Computed values

We ran DFT-PBEsol on VAg3 (I4/mmm, No. 139) (remark: not the ground state) and found that its volume per atom is 16.3 A^3/atom.
When UFe4Si4 (I4/m, No. 87) (biaxial ε∥ = +2.4%, (001) plane) is calculated with HISS (remark: not the ground state), the electronic density of states near the Fermi level (within about 0.2 eV) is 0.234 states/eV per atom, the electron spin polarization in an energy window around EF is -14.59 % and the max. atomic spin moment ms is 2.515 Bohr magnetons.
When Zr2Ru6C (Fm-3m, No. 225) is calculated with PET-MAD-S 1.6 (machine-learned potential), the GH is 64.41 GPa, the Young's modulus E in the Hill approximation is 176.4 GPa, the c11 is 259.6 GPa, the c12 is 207.0 GPa, the c44 is 115.5 GPa and the Hill-averaged Poisson ratio is 0.369.
We ran PET-MAD-S 1.6 (machine-learned potential) on Cu3Ga (Fm-3m, No. 225) and found that its volume per atom is 12.1 A^3/atom.
We ran DFT-PBEsol on ScZrP2 (R-3m, No. 166) (uniaxially strained by +2.4% along [0001]) and found that its electronic density of states near the Fermi level (within about 0.2 eV) is 0.384 states/eV per atom, its average Fermi velocity is 6.184 10⁵ m/s, its ΔE vs. the undeformed cell is 4.110 meV/atom and its uniaxial stress (tension positive) is 3.178 GPa.
When RbCuAg2Se2 (C2/m, No. 12) is calculated with hybrid DFT (HSE06), the theoretical density is 4.522 g cm⁻³, the ⟨dNN⟩ is 2.588 Å, the unit-cell edge length a is 9.742 Å, the b lattice parameter is 5.967 Å, the unit cell dimension c is 6.608 Å and the conventional-cell β is 92.07 °.
We ran DFT (LDA) on Sc2CuInO5 (P3m1) and found that its calculated band gap is 0.00 eV.
When Sb5Ga2P6As (R3m, No. 160) (with the lattice vectors of In5Ga2P6As) is calculated with AM05, the electronic density of states near the Fermi level (within about 0.4 eV) is 0.369 states/eV per atom.
When BaMg2Cu3 (P4/mmm, No. 123) is calculated with DFT-PBEsol, the volume per atom is 18.8 A^3/atom.
When CoIn4Cu5 (P3m1, No. 156) is calculated with DFT (LDA) (remark: doubtful), the electron spin polarization in an energy window around EF is -37.83 %.
We ran evGW0@r2SCAN on Fe2P2O7 (C2/m, No. 12) (remark: doubtful: this method may have relaxed the cell to another structure than the given one) and found that its calculated band gap is 2.98 eV.
We ran PET-OMat-S (machine-learned potential) on Li2NbVS4 (P-6m2, No. 187) and found that its c44 is 46.34 GPa, its Hill-averaged Poisson ratio is 0.241, its longitudinal wave velocity of the polycrystalline aggregate is 6.332 km/s, its polycrystalline transverse sound velocity is 3.701 km/s and its elastic Debye temperature θD is 493.1 K.
We ran rVV10 on C8H12Cl4N4O2V2 (P-1, No. 2) (P = 2 GPa) and found that its net magnetic moment μ is 0.06 μB per atom.
When ZnS (P63mc, No. 186) (uniaxially strained by +2.25% along [1-100]) is calculated with PET-MAD-S 1.6 (machine-learned potential), the volume per atom is 19.8 A^3/atom. In experiments on unstrained ZnS (16-layer polytype, P63mc), the volume is 19.78 Å³/atom (diffraction).
We ran DFT-PBEsol on TaSn (F-43m, No. 216) and found that its volume per atom is 30.3 A^3/atom.
When Sr3Fe2CuO8 (Pmmm, No. 47) is calculated with DFT-PBEsol, the formation enthalpy is -2.02 eV/atom.